DFT results

Formula, Symmetry, Method, Remark, Mean atomic volume [Å^3/atom], experiment
In2F3, C2/m, PET-MAD-S 1.6 (machine-learned potential), -, 18, -
Ba2HfZrS6, "P4mm, no. 99", TM, -, 25, -
Co3CuAl2, "P3m1, no. 156", PBEsol, -, 12, -
Cs2HfCl4Br2, "C2/m, no. 12", PBEsol, -, 32, -
SrTa2O6, "P-31m, no. 162", MACE-MPA-0 (machine-learned potential), -, 15, SrTa2O6 (Pnma): volume = 13.12 Å³/atom (diffraction)
HfZr3Pt4Al2Bi2, "C2, no. 5", r2SCAN, -, 21, -
SrCo4RhP2, "Immm, no. 71", PET-OMat-S (machine-learned potential), -, 14, -
CaIrFeGe2, "I-4m2, no. 119", PET-OMat-S (machine-learned potential), -, 18, -
Nb2Mn2Ni2AlGa, P-4m2, r2SCAN, -, 13, -
HfMoN, P4/nmm, r2SCAN+D3(BJ)-ATM, -, 13, -
Ag2ZnGeSe4, "Fmm2, no. 42", PET-OMat-S (machine-learned potential), -, 26, -
chalcopyrite AgAlTe2, -, PET-OMat-S (machine-learned potential), -, 31, volume = 29.31 Å³/atom (diffraction)
BaNb2O6, "C2/m, no. 12", HSE06, -, 16, BaNb2O6 (P21/c): volume = 13.86 Å³/atom (diffraction)
Ba2MgB2S6, "C2/m, no. 12", r2SCAN, -, 23, -
AcSCl, "F-43m, no. 216", PBEsol, -, 28, -
TaNb2Si5Ge, "P1, no. 1", r2SCAN, -, 15, -
ScZrAl, I4mm, PBEsol, -, 20, -
FrYO2, P63/mmc, PBEsol, -, 19, -
TiVC, "I4_1md, no. 109", PBEsol, -, 12, -
Ni4Co8Pd3Pt, P3m1, HSE06, doubtful, 13, -
Sr2ScBiO6, P21/c, HSE06, -, 14, -
AlInGaTe3, "C2/m, no. 12", r2SCAN, -, 27, -
La2YIrO7, "Ama2, no. 40", PBEsol, -, 14, -
K3VO4, "I-42m, no. 121", PET-OMat-S+D3(BJ) (machine-learned potential), -, 20, volume = 17.82 Å³/atom (diffraction)
HfH2S2, "C2/m, no. 12", PET-OMAD-S+D3(BJ) (machine-learned potential), -, 17, -
MgCd2Zn3S6, "P31m, no. 157", PBEsol, -, 22, -
Ga4Al2PBi2Sb3, "P1, no. 1", PET-OMat-S (machine-learned potential), -, 30, -
CaMg5InGa, "C2/c, no. 15", PBEsol, -, 23, -
Fe4As4SbP3, "Cm, no. 8", MS0, -, 15, -
UAsS, "P4/nmm, no. 129", rVV10, -, 21, volume = 20.18 Å³/atom (diffraction)
Co5Al5Ga, Imm2, PBEsol, -, 12, -
CsCO3, "R-3c, no. 167", MACE-MPA-0 (machine-learned potential), doubtful: it relaxed to a cell whose proportions differ from the given one's by over 8%, 23, -